| Compound | Symmetry | Case | Functional | Remark | Result | experiment |
|---|---|---|---|---|---|---|
| PbO | - | atomically thin sheet, -2.4% uniaxial strain in its plane, at right angles to a shortest lattice vector | GGA-PBE | - | electron affinity χ 2.04 eV | - |
| PdMg | R-3m, #166 | - | GGA-PBEsol | doubtful | average Fermi velocity 8.741 10⁵ m/s | - |
| Mg10TlIn | C2, #5 | -1.2% biaxial strain in the (001) plane | r²SCAN | - | a-axis length 10.70 Å; lattice constant b 5.440 Å; cell length c 9.586 Å; ρ 3.509 g/cm^3; mean nearest-neighbour distance 3.123 Å; shortest center-to-vertex distance in the In coordination polyhedron 3.127 Å | - |
| LiAlS2 | P3m1, #156 | - | WC | - | me* 0.26 m0 | - |
| fluorite-type NiSi2 | - | - | GGA-PBE | - | atomic volume 13.5 Å³ per atom | volume 13.17 Å³/atom (diffraction) |
| TaTi3Si4 | Pm, #6 | - | DFT-LDA | - | DOS within ~0.2 eV of EF 0.453 states/eV per atom | - |
| Li4CaCdSn2 | R-3m, #166 | - | GGA-PBEsol | doubtful: it includes the strain energy of another functional's geometry | formation enthalpy -0.41 eV atom⁻¹ | - |
| WMoSe3Te | P3m1 | -1.5% uniaxial strain along [11-20] | rev-vdW-DF2 | doubtful | me* 0.52 m0 | - |
| Cs2HgSe2 | Pbam, #55 | - | GGA-PBEsol | without LO-TO splitting | highest phonon wavenumber at q = 0 (without LO–TO splitting) 256 cm-1 | - |
| GeSi2N4 | Pm, #6 | at 1.5 GPa | DFT-LDA | - | hole effective mass (harmonic mean over directions) 1.090 m0 | - |
| hcp La | - | - | GGA-PBEsol | - | ρ 6.690 g/cm^3; mean nearest-neighbour distance 3.649 Å; a-axis length 3.649 Å; cell length c 5.980 Å; average distance from the La site to its 12 nearest neighbors 3.653 Å | La (hexagonal close-packed, P63/mmc): density 6.17 g/cm³ (293 K) |
| MnGaSe2I | P2/m, #10 | - | PBE+U | - | net spin moment 0.00 Bohr magnetons per atom | - |
| Ba2ZrPbO6 | P4/mmm, #123 | +2% uniaxial strain along [001], other dimensions held | SevenNet-0 (machine-learned potential) | - | energy relative to the unstrained structure 4.268 meV per atom; uniaxial stress (tension positive) 4.131 GPa | - |
| Rb5Cl3Br2 | Immm, #71 | +0.5% biaxial strain in the (001) plane | optB88-vdW | - | atomic volume 37.6 Å³ per atom | - |
| HfTiS4 | P-3m1, #164 | +2.4% uniaxial strain along [0001], other dimensions held | PBE+D3(BJ) | - | lowest zone-center optical phonon frequency (negative if imaginary) 13.81 cm-1 | - |
| La2InAl2Sb | Imm2, #44 | -3% biaxial strain in the (001) plane, other dimensions held | GGA-PBE | - | energy relative to the unstrained structure 20.57 meV per atom; mean in-plane stress (negative in compression) -4.308 GPa | - |